Computed values

Within PBE0@PBE, a (110)-oriented surface of zinc telluride (ZnTe) (8.7 Å film) is found to have a calculated bandgap energy of 3.3 eV. In the lab, bulk ZnTe (F-43m) shows a band gap of 2.3 eV (bulk). Within rev-vdW-DF2, a sheet of 2H-niobium(IV) selenide in P63/mmc, no. 194 (3 layers) is found to have a calculated bandgap energy of 0.0 eV. When bulk NbSe2 (P63/mmc) is measured, the band gap is 0 eV (a metal, no gap). Within DFT (PBE), Li2RhPtGa4 in R-3m is found to have a calculated bandgap energy of 0.0 eV. A sheet of ordered SnS1.5Se0.5 in P21/m, no. 11 (2 layers) was studied in HSE06@PBE, where its calculated bandgap energy equals 1.8 eV. Within HSEsol, BNbO4 in I41/amd, no. 141 is found to have a calculated bandgap energy of 4.2 eV. B20 cobalt monogermanide was studied in PBE+rVV10L, where its calculated bandgap energy equals 0.0 eV. Experimentally, CoGe (P213) has a band gap of 0 eV (metallic, no gap). Within HSE06@PBE, a sheet of indium(II) telluride (InTe) in P63/mmc, no. 194 (2 layers) is found to have a calculated bandgap energy of 1.6 eV. Experiment gives InTe (P63/mmc) a band gap of 2.1 eV (film, 1 layer, scanning tunnelling spectroscopy). Within DFT (PBEsol), ordered Ga0.375Al0.625Sb0.875As0.125 in P1, no. 1 is found to have a calculated bandgap energy of 0.3 eV. Within PBE+D3(BJ), a sheet of BiSbSTe2 in R3m (1 layer) is found to have a calculated bandgap energy of 0.9 eV. Within DFT-LDA, a (11-20)-oriented surface of ordered PbS0.5Se0.5 in R-3m, no. 166 (8.5 Å film) is found to have a calculated bandgap energy of 1.1 eV. When bulk PbS0.5Se0.5 (alloy, Fm-3m) is measured, the band gap is 0.33 eV (300 K). Within LAK, Pb2BiSb3O6S6 in P1 is found to have a calculated bandgap energy of 0.9 eV. Within PBE+D3, the (11-20) surface of Al2NP in R3m (6.9 Å film) is found to have a calculated bandgap energy of 1.4 eV. Ni12Pt2Pd in C2/m, no. 12 was studied in r2SCAN meta-GGA, where its calculated bandgap energy equals 0.0 eV. Pb2K2Si2O7 in P-3, no. 147 was studied in HSE06+D3(BJ), where its calculated bandgap energy equals 4.3 eV. Within DFT (PBEsol), ordered Sn0.375Ge0.625 in Amm2, no. 38 is found to have a calculated bandgap energy of 0.0 eV. In2AlF9 in P-3m1, no. 164 was studied in HSE06@PBE, where its calculated bandgap energy equals 6.9 eV. CdPdO2 in Pmna was studied in DFT-LDA, where its calculated bandgap energy equals 0.7 eV. Within DFT (PBE), Si2GeC in P-4m2, no. 115 is found to have a calculated bandgap energy of 0.0 eV. Within r2SCAN meta-GGA, the (100) surface of SiC in Pmma (7.5 Å film) is found to have a calculated bandgap energy of 0.0 eV. In the lab, bulk SiC (phase not stated) shows a band gap of 3.3 eV. Within rev-vdW-DF2, a sheet of ordered InTe0.5Se0.5 in P3m1, no. 156 (3 layers) is found to have a calculated bandgap energy of 0.5 eV. A (001) film of GeO2 (about 11 Å thick, with Se for the outermost O) was studied in r2SCAN meta-GGA, where its calculated bandgap energy equals 1.6 eV. Within DFT-LDA, a sheet of YCl in R-3m (3 layers) is found to have a calculated bandgap energy of 0.0 eV. Within vdW-DF-cx, B2 CoAl in Pm-3m is found to have a calculated bandgap energy of 0.0 eV. Experiment gives it a band gap of 0 eV (metallic, no gap). Within AM05, 2H-AlAuO2 in P63/mmc, no. 194 is found to have a calculated bandgap energy of 0.6 eV.